Simulation summary

At the DFT (r2SCAN) level, Mg₄SSe₃ (Pm-3m) (uniaxial strain ∥ [110]: -0.8%) (remark: without LO-TO splitting) shows a highest phonon wavenumber at q = 0 (without LO–TO splitting) of 243 1/cm. According to DFT-PBEsol, Ag₂CaSr (P4/mmm) has a formation energy per atom of -0.26 eV atom⁻¹. At the r²SCAN+rVV10 level, Al₇AuLa₂ (P4mm) shows a formation energy per atom of -0.56 eV atom⁻¹. According to DFT (LDA), GaPdSn (F-43m) has a N(E) within ~0.2 eV of E_F of 0.347 states/eV per atom and an average v_F of 10.64 10⁵ m/s. According to HSE06+D3, N₂O₂Pt (R-3m) (under an applied pressure of 2 GPa) has a min. optical phonon freq. at Γ (imag. as negative) of 65.78 1/cm. According to DFT (LDA), β-molybdenum disilicide (strained +5.4% in shear between [1-100] and [0001]) has a min. optical phonon freq. at Γ (imag. as negative) of 198.0 1/cm. According to TPSS, Al₃AsSb₂ (P3m1) (under an applied pressure of 1 GPa) has an average volume per atom of 27.2 Å³/atom. According to DFT (r2SCAN), corundum-type indium sulfide has a min. optical phonon freq. at Γ (imag. as negative) of 65.09 1/cm. According to hybrid DFT (HSE06), ZnIn4Sb4S (R3m) has a theoretical bandgap energy of 0.26 eV. At the DFT-PBEsol level, AlInMgO₄ (R3m) shows a hole eff. mass (directional harmonic avg.) of 2.549 m_0, an isotropic shear modulus μ (Hill approximation) of 67.20 GPa, a VRH Young's modulus of 177.8 GPa, a C11 of 255.3 GPa and a C12 of 132.7 GPa. At the MS-PBEl level, Ge₂HfV (Imm2) (remark: doubtful: the cell isn't fully relaxed) shows a formation energy per atom of -0.16 eV atom⁻¹. According to DFT-PBEsol, Al₂Ga₃P₂Sb₃ (R3m) has a formation energy per atom of -0.23 eV atom⁻¹. According to SevenNet-0 (machine-learned potential), nickel digermanide (NiGe₂) (Fm-3m) (remark: without LO-TO splitting) has a highest phonon wavenumber at q = 0 (without LO–TO splitting) of 189 1/cm. According to DFT (LDA), BaCaSn₂Zn₂ (P-3m1) has a N(E) within ~0.2 eV of E_F of 0.210 states/eV per atom. At the r²SCAN+SOC level, Ir₃Rh (Pm-3m) shows a theoretical bandgap energy of 0.00 eV. According to mBEEF, CrCu₂O₄Sc (C2/m) (remark: doubtful: it includes the strain energy of another functional's geometry) has a formation energy per atom of -2.14 eV atom⁻¹. According to PBEsol+SOC, CoGdSi₃ (Fmm2) has a total magnetic moment per atom of 1.36 μB/atom. According to r²SCAN+D3(BJ)-ATM, ClK₂O₆Y (Fm-3m) has a low-frequency dielectric constant of 21.2. At the DFT (r2SCAN) level, NbPt₂Ta (C2/m) ((001) biaxial strain, ε = +1.6%) shows a longest center-to-vertex distance in the Pt coordination polyhedron of 2.940 Å and a relative change in the (001) interplanar spacing of -1.161 %. According to hybrid DFT (HSE06), Cs₂F₄Sr (I4/mmm) ((001) biaxial strain, ε = +1%) has a theoretical E_g (direct) of 7.577 eV, an elastic strain energy of 0.956 meV per atom and a ⟨σ_∥⟩ (tension positive) of 0.617 GPa. According to DFT (r2SCAN), Al₄C₄Si (P6₃mc) ((0001) biaxial strain, ε = +0.75%) has an average volume per atom of 11.3 Å³/atom. Experimentally, unstrained Al4C4Si (P63mc) has a volume of 11.20 Å³/atom (298 K, diffraction). According to PET-OMAD-S (machine-learned potential), La₃LuS₄ (Cmmm) (remark: without LO-TO splitting) has a highest phonon wavenumber at q = 0 (without LO–TO splitting) of 279 1/cm. According to DFT-PBEsol, Au2Ni2SnSb (I4mm) has a formation energy per atom of -0.12 eV atom⁻¹. According to HSE06+D3(BJ), Mo₃S₆Te₂Ti (P3m1) (+3% (0001) biaxial strain, out-of-plane dimension fixed) has a theoretical bandgap energy of 0.00 eV. At the DFT (LDA) level, PtPd2Cu (Cmmm) shows a formation energy per atom of -0.10 eV atom⁻¹. At the DFT (r2SCAN) level, zinc hexafluorostannate (ZnSnF₆) (R-3) ((0001) biaxial strain, ε = +3%) shows an average volume per atom of 13.9 Å³/atom. Experiment gives unstrained ZnSnF6 (R-3) a volume of 13.55 Å³/atom (diffraction). At the DFT-PBEsol level, Fr3CsPt2H4 (Amm2) (+3% biaxial strain in the (100) plane) (remark: without LO-TO splitting) shows a highest phonon wavenumber at q = 0 (without LO–TO splitting) of 1948 1/cm. At the DFT-PBEsol level, KNa2TlCl4 (P2/m) shows an effective mass of electrons of 0.76 m_0. According to DFT-PBEsol, Al₂GaInP₄ (R3m) has a min. optical phonon freq. at Γ (imag. as negative) of 56.11 1/cm, an average κ_L at 300 K of 26.90 W m-1 K-1, a κ_L perpendicular to c at 300 K of 33.65 W m-1 K-1 and an average lattice thermal conductivity of the isotopically pure crystal at 300 K of 27.17 W m-1 K-1. At the hybrid DFT (HSE06) level, CdSb2 (I4122) (remark: without LO-TO splitting) shows a highest phonon wavenumber at q = 0 (without LO–TO splitting) of 183 1/cm. According to DFT-PBEsol, silver aluminate (AgAlO₂) (I-42d) has an average volume per atom of 12.5 Å³/atom. When AgAlO2 (P63/mmc) is measured, the volume is 11.09 Å³/atom (diffraction). At the DFT-PBEsol level, AgGaNiSr (R3m) shows a formation energy per atom of -0.26 eV atom⁻¹.